Formula & Symmetry & System & Theory & Result & observed \\
\hline
AlScN$_2$ & P4/nmm, tetragonal & 1.5 GPa & M08-HX & theoretical smallest valence-to-conduction band gap at the same k-point 3.967 eV & - \\
ZrIn$_2$MgN$_4$ & I-42m, tetragonal & - & GGA-PBEsol & theoretical smallest valence-to-conduction band gap at the same k-point 1.951 eV & - \\
aluminum nitride & P4$_2$/mnm, tetragonal & - & HLE16 & theoretical smallest valence-to-conduction band gap at the same k-point 4.800 eV & AlN (F-43m): smallest direct gap = 5.93 eV (film, spectroscopic ellipsometry) \\
TaInF$_6$ & R-3m, rhombohedral & - & evGW@r2SCAN & theoretical smallest valence-to-conduction band gap at the same k-point 8.865 eV & - \\
Au$_2$AgPS$_4$ & I-42m, tetragonal & - & HSE & theoretical smallest valence-to-conduction band gap at the same k-point 1.312 eV & - \\
barium disulfide & Immm, orthorhombic & - & HSE & theoretical smallest valence-to-conduction band gap at the same k-point 2.533 eV & - \\
Sn2O3 & R-3 & -1.2% biaxial strain in the (0001) plane & HSE & theoretical smallest valence-to-conduction band gap at the same k-point 3.500 eV & - \\
Cu2InGaSe2Te2 & C2 & +3% biaxial strain in the (001) plane, other dimensions held & r²SCAN & theoretical smallest valence-to-conduction band gap at the same k-point 0.150 eV & - \\
Sn2TiS3Se3 & R3 & - & HSEsol & theoretical smallest valence-to-conduction band gap at the same k-point 1.170 eV & - \\
Cs3NaMoWO8 & P3m1 & -0.5% biaxial strain in the (0001) plane & HSE & theoretical smallest valence-to-conduction band gap at the same k-point 6.242 eV & - \\
AuCs$_5$Cl$_4$ & I4/mmm, tetragonal & keeping the Cs$_5$AuBr$_4$ lattice & HISS & theoretical smallest valence-to-conduction band gap at the same k-point 3.294 eV & - \\
Na2ScO6I & R-3 & - & HSE & theoretical smallest valence-to-conduction band gap at the same k-point 4.498 eV & - \\
PbGa$_2$MgN$_4$ & Pmm2, orthorhombic & - & TASK & theoretical smallest valence-to-conduction band gap at the same k-point 0.689 eV & - \\
r-boron nitride & R3m, rhombohedral & 4 GPa & r2SCAN+rVV10 & theoretical smallest valence-to-conduction band gap at the same k-point 5.425 eV & BN (hexagonal (h-BN), P63/mmc): smallest direct gap = 6.45 eV (film, doped, 300 K, photocurrent excitation spectroscopy) \\
SnKClI$_2$ & P2$_1$/m, monoclinic & - & DD-RSH-CAM & theoretical smallest valence-to-conduction band gap at the same k-point 3.577 eV & - \\
MgSbSe$_2$I & C2/m, monoclinic & ε = +1.6% along [100], all other strain components zero & HISS & theoretical smallest valence-to-conduction band gap at the same k-point 2.199 eV & - \\
α-silver aluminate & - & (0001) biaxial strain, ε = +1% & GGA-PBEsol & theoretical smallest valence-to-conduction band gap at the same k-point 2.837 eV & - \\
baddeleyite-type titanium dioxide & P2$_1$/c, monoclinic & - & optB88-vdW & theoretical smallest valence-to-conduction band gap at the same k-point 2.311 eV & TiO2 (anatase, I41/amd): smallest direct gap = 3.5 eV \\
Au$_4$Rb$_4$Se$_2$TeS & Imm2, orthorhombic & 4 GPa & r2SCAN0 & theoretical smallest valence-to-conduction band gap at the same k-point 3.950 eV & - \\
WMgS$_4$ & P2/c, monoclinic & (100) biaxial strain, ε = -4.5% & HSE & theoretical smallest valence-to-conduction band gap at the same k-point 0.629 eV; elastic strain energy 31.17 meV per atom; mean in-plane stress σ$_∥$ (positive = tensile) -5.522 GPa & - \\
tellurium disulfide & C2, monoclinic & - & HSE & theoretical smallest valence-to-conduction band gap at the same k-point 2.267 eV & - \\
MgTe & F-43m & +2% uniaxial strain along [001] & evGW@r2SCAN & theoretical smallest valence-to-conduction band gap at the same k-point 4.368 eV & unstrained MgTe (F-43m): band gap = 3.6 eV \\
ZnMgSe$_2$ & R3m, rhombohedral & (0001) biaxial strain, ε$_∥$ = -3.6%, ε$_⊥$ = 0 & RS-DDH & theoretical smallest valence-to-conduction band gap at the same k-point 3.148 eV & - \\
Ag$_2$SrS$_2$ & P-3m1, trigonal & - & HSE & theoretical smallest valence-to-conduction band gap at the same k-point 1.851 eV & - \\